Calculated properties

With PBEsol, we obtain for SnPbSSe [P3m1] (4 + 4 superlattice) an energy of formation of -0.43 eV/atom.
Experimentally, WSi2 (I4/mmm) has a volume of 13.48 Å³/atom (diffraction). Calculations on tetragonal tungsten silicide with PBEsol yield a volume of 13.3 Å³/atom.
With LDA, we obtain for SiGeN$_{2}$O [Cm] (1 + 1 superlattice) a density of 3.800 g/cm³, a mean distance to the nearest neighbour of 1.708 Å, a lattice constant a of 5.610 Å, a lattice constant b of 9.072 Å, a lattice constant c of 4.971 Å and a β of the conventional cell of 90.50 °.
Calculations on SnVSe$_{4}$ [P$\bar{3}$m1] with RPBE yield a density of states within about 0.4 eV of the Fermi level of 0.488 states/eV per atom, a spin polarisation near the Fermi level of 68.82 % and a largest spin moment on one atom of 1.294 μB.